Simulation summary

Mg2GeBr6, free-standing 2D crystal, cell parameters taken from Mg2SnBr6 by PW91 => ionization energy 6.78 eV
sodium lithium sulfide NaLiS2 (#194), +2.25% biaxial strain parallel to (0001) by PBE => strain component in the direction normal to (0001) -0.982 %
CoAg (P-6m2), -1.2% uniaxial strain along [11-20] by PBEsol => theoretical band gap 0.00 eV
lithium gallium oxide LiGaO2 (#92) by RPBE => atomic volume 12.2 Å³ per atom [experiment: LiGaO2 (Pna21): volume = 10.75 Å³/atom (diffraction)]
NbMoS3Se (P3m1) by LDA (remark: doubtful: it includes the strain energy of another functional's geometry) => E_f -1.08 eV per atom
HfZr2O6 (I4/mmm) by GLLB-SC => theoretical band gap 6.29 eV
WSSe (#164) by rev-vdW-DF2 => E_f -0.74 eV per atom
zirconium titanium oxide ZrTi3O8 (#21), uniaxially strained by +1% along [010] by PBE => lattice parameter a 5.432 Å, cell parameter along the b axis 10.13 Å, c-axis length 5.439 Å, ρ_calc 4.027 g cm⁻³, mean nearest-neighbour distance 1.954 Å, shortest Ti nearest-neighbour distance 1.924 Å
Mg2Cd2Se3Te (#156) by SevenNet-0+D3(BJ) (machine-learned potential) => polycrystalline shear modulus in the Voigt-Reuss-Hill approximation 12.29 GPa, E_Hill 33.89 GPa, c11 64.04 GPa, c12 40.25 GPa, c13 34.15 GPa, c33 74.72 GPa
face-centered cubic Tc by PBE => lattice parameter a 3.869 Å, ρ_calc 11.23 g cm⁻³, mean nearest-neighbour distance 2.736 Å, d_min(Tc–any atom) 2.736 Å [experiment: Tc (hex, P63/mmc): density = 11.5 g/cm³]
barium titanium tin oxide Ba2TiSnO6 (#123), -2% biaxial strain parallel to (110) by LDA => atomic volume 12.7 Å³ per atom
2H-SiC (P63mc), -0.75% biaxial strain in the (10-10) plane by PBEsol => strain energy per atom 2.070 meV/atom, mean in-plane stress σ∥ (positive = tensile) -4.248 GPa
Ti3Si3N8 (#146) by PET-OMat-S (machine-learned potential) => E_f -1.10 eV per atom
rubidium potassium chromium fluoride RbK3Cr2F12 (#115) by PBE+U => lattice parameter a 6.069 Å, c-axis length 8.315 Å
tungsten molybdenum vanadium sulfide WMo2VS8 (#25) by PBEsol => theoretical band gap 0.00 eV
sodium lutetium sulfide NaLuS2 (#166), +3.6% shear deformation between [1-100] and [11-20] by PBEsol+D3 => lowest zone-centre optic mode frequency (negative when imaginary) 138.2 cm⁻¹
Sn2GeSi (#115) by r2SCAN => atomic volume 27.9 Å³ per atom
Ba3ZnP2Te (#123) by MACE-MPA-0 (machine-learned potential) => E_f -1.09 eV per atom
GeSiO4 (#5), P = 9 GPa by rigid-ion Morse (force field) => atomic volume 12.9 Å³ per atom
NaAgLi2H8N4 (C2), +1.2% uniaxial strain along [001] by vdW-DF2 => electron effective mass 0.56 m_e
sodium lithium selenide NaLiSe (#216), -2.25% biaxial strain parallel to (001) by PET-OMAD-S+D3(BJ) (machine-learned potential) => strain energy per atom 4.243 meV/atom, mean in-plane stress σ∥ (positive = tensile) -1.475 GPa
barium titanium tin oxide Ba3Ti2SnO9 (#65) by r2SCAN (remark: doubtful) => mh* (harmonic average over directions) 1.300 m_e
iron thallium vanadium oxide FeTl2V2O8 (#100) by PBE+U => magnetic moment 0.31 Bohr magnetons per atom
hafnium zirconium selenide HfZr3Se8 (#115) by GW (G0W0@PBE) => theoretical minimum vertical band gap 0.848 eV